DFT results

ordered GeS<sub>0.5</sub>Te<sub>1.5</sub> in No. 8; PBEsol+D3; computed band gap: 0.00 eV
Pb<sub>2</sub>CdSn<sub>2</sub>S<sub>5</sub> in No. 166; HISS; computed band gap: 0.73 eV
IrN2 in P21/c; mBJ; computed band gap: 0.72 eV
cesium tin bromide (CsSnBr<sub>3</sub>) in No. 140; hybrid DFT (HSE06); computed band gap: 1.16 eV
rubidium cadmium chloride (RbCdCl<sub>3</sub>) in No. 194, (10-10)-plane biaxial strain: -0.75%; r²SCAN+D3(BJ)-ATM+SOC; computed band gap: 4.22 eV
AgAuTe2 in P3m1; optB88-vdW; computed band gap: 0.00 eV
ordered Cd<sub>0.75</sub>Zn<sub>0.25</sub>O in No. 6, [001]–[010] shear strain: +1.8%; hybrid DFT (HSE06); computed band gap: 1.07 eV [measured: unstrained Cd0.75Zn0.25O (alloy, Fm-3m): optical gap = 2.8 eV]
CrGe2 in P6222; AM05; computed band gap: 0.20 eV